compound, symmetry, case, lab value, method, remark, volume [A^3/atom]
In3Rh4Sc, Pmmm, -1.5% uniaxial strain along [010], -, PBEsol, -, 16.1
NiTi, R-3m, -, NiTi (P21/m): volume 13.69 Å³/atom (diffraction), PBEsol, doubtful: it relaxed to a cell whose proportions differ from the given one's by over 8%, 13.3
CoCu2Al4, R-3m, -, -, HSE06, doubtful, 13.9
PtSn4-type Sn4Ir, -, -, Sn4Ir (I41/acd): volume 22.66 Å³/atom (diffraction), r²SCAN, -, 23.2
CrCoPt2, P4/mmm, -, volume 13.66 Å³/atom (diffraction), MACE-MPA-0 (machine-learned potential), -, 14.0
Sn5PdSb4, I4/mmm, -, -, PBEsol, -, 26.4
TaCr2Co5, Cmmm, -, -, SevenNet-0 (machine-learned potential), -, 11.7
K4NiPdSe4, C2/m, -, -, MACE-MPA-0 (machine-learned potential), -, 27.5
CdS, R3m, -1.5% uniaxial strain along [1-100], unstrained CdS (F-43m): volume 24.81 Å³/atom (diffraction), PBEsol, -, 24.7
rock-salt InP, Fm-3m, -, InP (F-43m): volume 25.03 Å³/atom (diffraction), r²SCAN-L, -, 20.9
Al5RuTi, P4/mmm, -1% biaxial strain in the (001) plane, -, r²SCAN, -, 15.8
In2V3TiB2, P3m1, -, -, r²SCAN+D3(BJ), -, 14.2
Ca4As2HBr, R-3m, -, -, rMS-RPBEl, -, 27.3
K2TaBr6, Fm-3m, -1.5% biaxial strain in the (001) plane, -, PET-MAD-S 1.6 (machine-learned potential), -, 31.3
ZrSi, Cmmm, -, ZrSi (Cmcm): volume 17.49 Å³/atom (diffraction), PET-OMat-S (machine-learned potential), -, 18.2
Y2In3GaN6, P4mm, at 5 GPa, -, PET-OMat-S (machine-learned potential), -, 12.9
C6H20Cl2N2O10, C2/c, at 3 GPa, "C6H20Cl2N2O10 (C2/c) at ambient pressure: volume 8.63 Å³/atom (150 K, diffraction)", PET-OMat-S+D3(BJ) (machine-learned potential), -, 7.6
BiCa2KO5, Immm, -, -, MACE-MPA-0 (machine-learned potential), -, 16.2
ordered CGe0.5Si0.5, R3m, -2% biaxial strain in the (0001) plane, -, r²SCAN+rVV10, -, 11.5
KC2N2I, C2/m, -1% uniaxial strain along [010], -, r²SCAN, -, 24.9
Nb3WCo2Ge3, Amm2, -, -, HISS, doubtful, 15.1
NiV7, I4/mmm, -, -, PBEsol, -, 12.6
AlFe, Pm-3m, -, volume 12.32 Å³/atom (diffraction), EAM (force field), -, 13.5
SnZn2Nb, P4/mmm, -, -, optB88-vdW, -, 17.3